First-principles data

Compound & Space group & Case & Method & Remark & Result & measured \\
\hline
NiAs-type chromium antimonide & - & initial space group P63/mmc & PBE & - & density of states N(E) averaged over approximately E_F ± 0.4 eV 0.574 states/eV per atom; degree of spin polarisation around E_F 33.81 %; maximum local spin moment 2.839 μ_B & ordered moment 2.7 μB (B8_1 (NiAs type), for Cr, given as 2S, below Neel point, neutron diffraction) \\
rock-salt NaBr & Fm-3m & - & PBE+D3(BJ) & - & mean atomic volume 26 Å^3/atom & volume 26.65 Å³/atom (305 K, diffraction) \\
Ir1 Ni2 Pd1 Si4 & Pm, monoclinic & - & PET-OMat-S (machine-learned potential) & - & shear modulus (VRH average) 78.09 GPa; Young's modulus (Voigt–Reuss–Hill average) 202.9 GPa; Poisson's ratio (Voigt–Reuss–Hill average) 0.299; longitudinal wave speed c_L in a polycrystal 5.785 km/s; polycrystalline transverse sound velocity 3.096 km/s; Debye temperature (elastic) 432.8 K & - \\
S5 Se3 Sn4 & Cm, monoclinic & uniaxially strained by -1.6% along [100] & PBE & - & theoretical minimum direct band gap 0.571 eV & unstrained SnS1.25Se0.75 (alloy, P-3m1): optical gap 1.71 eV (300 K, piezoreflectance) \\
GaB2N2As & P3m1 & - & r2SCAN & - & mean atomic volume 10 Å^3/atom & - \\
Li2 Nb1 O6 Ta1 & R3, rhombohedral & pressure: 10 GPa & PBE & - & direction-averaged hole mass m_h (harmonic mean) 1.671 m₀ & - \\
As1 Au1 P2 S7 & C2, monoclinic & - & PBEsol & - & ρ_calc 3.593 g/cc; mean nearest-neighbour (NN) spacing 2.088 Å; unit cell dimension a 7.909 Å; lattice parameter b 11.53 Å; cell parameter along the c axis 5.926 Å; angle between the a and c axes of the conventional cell 107.3 deg & - \\
Ge1 Si3 Ti3 Zr1 & Pm, monoclinic & ε_biax = +3.6% in the (001) plane, all other strains zero & r2SCAN & - & density of states N(E) averaged over approximately E_F ± 0.2 eV 0.398 states/eV per atom; E_strain 41.58 meV per atom; avg. in-plane stress (+ = tension) 10.88 GPa & - \\
Co1 In1 Ni1 Zr2 & Cmmm, orthorhombic & (001) biaxial strain, ε = +0.75% & PBEsol & - & unit cell dimension a 10.14 Å; lattice parameter b 10.24 Å; cell parameter along the c axis 3.213 Å; ρ_calc 8.258 g/cc; mean nearest-neighbour (NN) spacing 2.639 Å; shortest Zr–neighbor distance in the first coordination shell 2.588 Å & - \\
Ta2O5 (tantalum pentoxide) & Pmm2, orthorhombic & uniaxially strained by -0.5% along [100] & PBE & - & longest O bond length in the first coordination shell 2.167 Å; average Poisson strain 0.042 % & - \\
rock-salt magnesium oxide & - & - & r2SCAN & - & static dielectric constant κ 10 & static permittivity 9.6 (298 K, dc) \\
Al1 B1 N1 Sb1 & Pmm2, orthorhombic & - & LAK & - & density of states N(E) averaged over approximately E_F ± 0.2 eV 0.234 states/eV per atom; average band velocity magnitude at E_F 7.362 10⁵ m/s & - \\
θ-alumina & C2/m, monoclinic & (001) biaxial strain, ε = +2% & PBEsol & without LO-TO splitting & highest optical phonon frequency at Γ 810 1/cm & unstrained Al2O3 (corundum, R-3c): highest zone-centre phonon 751 cm⁻¹ (ceramic, Raman backscattering) \\
Mo2 S3 Te1 & P3m1, trigonal & - & PET-OMat-S+D3(BJ) (machine-learned potential) & - & mean atomic volume 19 Å^3/atom & - \\
HfSiO4 (hafnium silicate) & P-421m, tetragonal & - & PBEsol & - & lowest zone-center optical phonon frequency (negative if imaginary) 86.80 1/cm; average ε_∞ 4.358; orientationally averaged refractive index in the long-wavelength limit 2.087; birefringence (n_e − n_o) 0.098 & HfSiO4 (phase not stated): electronic permittivity 3.8 \\
Ga1 In1 N4 Y2 & I-4m2, tetragonal & at the lattice parameters of Y2ScInN4 & PBE & - & lowest zone-center optical phonon frequency (negative if imaginary) -198.4 1/cm & - \\